Simulation summary

crystal & space group & case & observed & method & remark & result \\
\hline
tetragonal SrCu$_{2}$Si$_{2}$ & I4/mmm & Li-for-Cu substitution, 1 out of 10 & - & HSE06 & - & density of states within about 0.4 eV of the Fermi energy 0.278 states/eV per atom \\
beta-W-type Nb$_{3}$In & - & Hg-for-In substitution, 1 out of 8 & - & M06-SX & - & density of states within about 0.4 eV of the Fermi energy 0.887 states/eV per atom \\
triclinic WSe$_{6}$ICl$_{6}$ & P-1 & P-for-Se substitution (site 3 of 3), 1 out of 12 & - & LDA & - & density of states within about 0.4 eV of the Fermi energy 0.528 states/eV per atom \\
Sc4AsSbBi2 & P2/m & Te substituting for Sb, 1 in 4 & - & HSE06 & - & density of states within about 0.4 eV of the Fermi energy 0.174 states/eV per atom \\
orthorhombic Sc$_{3}$RhGaAl$_{2}$Ge$_{2}$ & Amm2 & - & - & r²SCAN & - & density of states within about 0.4 eV of the Fermi energy 0.324 states/eV per atom; polycrystalline shear modulus in the Voigt-Reuss-Hill approximation 80.03 GPa; E$_{Hill}$ 194.1 GPa; Poisson's ratio from the Hill-averaged bulk and shear moduli 0.213; v$_{L}$ (polycrystal) 6.366 km/s; polycrystalline transverse sound velocity 3.846 km/s \\
CuCr2O4 & Fd-3m & - & CuCr2O4 (Fddd): ordered moment 2.61 μB (for Cr, 2 K, neutron powder diffraction) & LDA & - & density of states within about 0.4 eV of the Fermi energy 0.604 states/eV per atom; degree of spin polarisation around E$_{F}$ 94.24 %; maximum site-projected spin moment 2.514 μ_B \\
cubic SrYAl$_{4}$ & F-43m & - & - & r²SCAN & - & density of states within about 0.4 eV of the Fermi energy 0.487 states/eV per atom \\
orthorhombic Sr$_{5}$Tl$_{3}$ & Fmmm & - & - & HISS & - & density of states within about 0.4 eV of the Fermi energy 0.802 states/eV per atom \\
tetragonal SrGa$_{3}$Al$_{4}$ & P4/mmm & - & - & WC & - & density of states within about 0.4 eV of the Fermi energy 0.290 states/eV per atom \\
hexagonal Al$_{2}$C & P6$_{3}$/mmc & Pb-for-Al substitution, 1 out of 36 & - & vdW-DF3-opt2 & - & density of states within about 0.4 eV of the Fermi energy 0.121 states/eV per atom \\
tetragonal NbMo$_{4}$Pt$_{2}$Cu & P-4m2 & - & - & r²SCAN+SOC & - & density of states within about 0.4 eV of the Fermi energy 0.722 states/eV per atom \\
TaNi7 & P-6m2 & neutral N interstitial, 24-atom cell & - & HSE06 & - & density of states within about 0.4 eV of the Fermi energy 0.536 states/eV per atom \\
trigonal LaYGa$_{2}$Al$_{2}$ & P-3m1 & neutral La interstitial, 24 atoms/cell & - & AM05 & - & density of states within about 0.4 eV of the Fermi energy 0.439 states/eV per atom \\
rhombohedral CuPtF$_{6}$ & R-3 & Bi-for-Pt substitution, 1 out of 4 & - & MVS & doubtful: the run may have ended in a false, metastable or unconverged electronic or spin state & density of states within about 0.4 eV of the Fermi energy 0.295 states/eV per atom; degree of spin polarisation around E$_{F}$ -70.32 %; total magnetic moment per cell 4.904 μ_B; maximum site-projected spin moment 0.893 μ_B \\
tetragonal CaIn$_{2}$Ir$_{4}$Sn$_{4}$ & I-42m & - & - & MGGAC & - & density of states within about 0.4 eV of the Fermi energy 0.211 states/eV per atom \\
orthorhombic CaTi$_{2}$O$_{4}$ & Cmcm & Cl-for-O substitution (next to 2 Ca and 3 Ti), 1 out of 24 & - & PBEsol & - & density of states within about 0.4 eV of the Fermi energy 0.425 states/eV per atom \\